monoclinic Mn2SO4 in P2/c, no. 13; PBE; mean bond length between the Mn site and its 4 nearest neighbours 2.345 Å
rhombohedral CdCl2 in R-3m, no. 166; HSE06@PBE; computed band gap E_g 4.8 eV [expt.: band gap = 6.4 eV (single crystal, near-normal-incidence reflectance)]
monoclinic AlTlRb6O6 in Cm, no. 8; SevenNet-l3i5 (machine-learned potential); incompressibility 32 GPa
hexagonal TiWS2Te2 in P-6m2, no. 187; PBE; density of states within about 0.2 eV of the Fermi energy 0.567 states/eV per atom; spin polarisation near the Fermi level 30.19 %; maximum spin magnetic moment on a single atom 0.228 μB
orthorhombic AlFeBi2O6 in Pmm2, no. 25, (001)-plane biaxial strain: +1%; LDA (remark: not the ground state; doubtful); reciprocal of the direction-averaged inverse hole effective mass 2.944 m₀
trigonal Zn2MgO3 in P3m1, no. 156; RPBE; m_e* 0.22 m₀
tetragonal NbZrHfVO8 in I-4, no. 82, under an applied pressure of 6 GPa; PBEsol; maximum spin magnetic moment on a single atom 1.349 μB
cubic ZrS2 in Fm-3m, no. 225; PBEsol; average v_F 3.444 10⁵ m/s
cubic BiNaCs2I6 in Fm-3m, no. 225, (111)-plane biaxial strain: -0.75%; r2SCAN; mean atomic volume 47 Å³/atom
rhombohedral Sr2NI in R-3m, no. 166; PBE; mean atomic volume 28 Å³/atom [expt.: volume = 26.69 Å³/atom (150 K, diffraction)]
orthorhombic Ga2In2SeTe3 in Pmm2, no. 25, sheared by +1.5% between the [001] and [100] axes; PBEsol; computed band gap E_g 0.0 eV
trigonal AlGaNa2O4 in P-3m1, no. 164; PBEsol; m_e* 0.29 m₀
rhombohedral ZnSiN2 in R3m, no. 160; GLLB-SC; computed minimum direct band gap 1.853 eV
MgCl2 in P42/mnm; PBE (remark: without LO-TO splitting); highest optical phonon frequency at Γ 308 cm^-1
CrVO4 in Pmn21, on the lattice of CrNbO4; PBEsol; density of states within about 0.4 eV of the Fermi energy 0.482 states/eV per atom; maximum spin magnetic moment on a single atom 1.900 μB [expt.: unstrained CrVO4 (Cmcm): ordered moment = 2.1 μB (for Cr, 4.2 K)]
tetragonal PbGeO2 in P4/nmm, no. 129; r2SCAN; m_e* 0.34 m₀
tetragonal ZrHfGe2O8 in I-4m2, no. 119; PBEsol; reciprocal of the direction-averaged inverse hole effective mass 2.330 m₀; G_Hill 87.00 GPa; modulus of elasticity (Hill average) 229.2 GPa; C11 364.6 GPa; C12 80.13 GPa
orthorhombic Au4Li12SO11 in Amm2, no. 38, [010] axis strained uniaxially by +1.5%; PBEsol; a 3.639 Å; b lattice parameter 13.16 Å; lattice constant c 13.07 Å; density 5.727 g/cm^3; avg. NN distance r_NN 1.947 Å; distance from gold to the closest atom in its first coordination shell 1.984 Å
orthorhombic FeRuSc2O6 in Pmm2, no. 25; PBE (remark: doubtful); density 4.401 g/cm^3; avg. NN distance r_NN 1.948 Å; a 3.637 Å; b lattice parameter 7.329 Å; lattice constant c 4.852 Å; mean bond length between the Sc site and its 8 nearest neighbours 2.467 Å
rock-salt SiC, (001)-plane biaxial strain: +1%; PET-OMat-S (machine-learned potential) (remark: without LO-TO splitting); highest optical phonon frequency at Γ 469 cm^-1 [expt.: unstrained SiC (3-layer polytype, F-43m): highest zone-centre phonon = 795 cm⁻¹ (Raman)]
orthorhombic ZnCd2Se2Te in Immm, no. 71; PET-OMat-S (machine-learned potential) (remark: without LO-TO splitting); highest optical phonon frequency at Γ 133 cm^-1
orthorhombic ordered Ta0.5Nb0.5N in Imm2, no. 44, [001] axis strained uniaxially by +1%; MACE-MPA-0 (machine-learned potential); E_strained − E_unstrained 1.758 meV per atom; uniaxial stress (tension positive) 5.134 GPa
PbSi3C2Ge2 in P3m1; SevenNet-0 (machine-learned potential) (remark: doubtful: it includes the strain energy of another functional's geometry); formation energy from the elements 0.2 eV/atom
chalcopyrite InLiTe2 in I-42d, no. 122, (001)-plane biaxial strain: +1.5%; PBE; E_strained − E_unstrained 1.020 meV per atom; mean in-plane stress σ_∥ (positive = tensile) 0.372 GPa
cubic ordered InAs0.75P0.25 in P-43m, no. 215, [001] axis strained uniaxially by +2.25%; PBEsol; computed band gap E_g 0.0 eV
monoclinic ordered Ga0.5Al0.5As in Cm, no. 8, [100] axis strained uniaxially by +1.5%; LDA; computed band gap E_g 0.8 eV
Nb2TiMoO8 in Cm; LDA (remark: not the ground state); computed band gap E_g 0.0 eV
AuCl, sheet, -0.5% biaxial strain in its plane; SCAN (remark: doubtful: the differences between the cells may be largely numerical noise or rounding); m_e* 3.00 m₀
monoclinic Sn5CdS6 in Pm, no. 6, (010)-plane biaxial strain: -0.75%; r2SCAN+rVV10; computed minimum direct band gap 0.889 eV
monoclinic ordered In0.25Al0.75P in Pm, no. 6; MACE-MPA-0 (machine-learned potential); mean atomic volume 22 Å³/atom
trigonal AuIn2Cl3 in P-3m1, no. 164; r2SCAN; computed band gap E_g 1.3 eV
rhombohedral In6GaP7 in R3m, no. 160; r2SCAN; computed band gap E_g 0.9 eV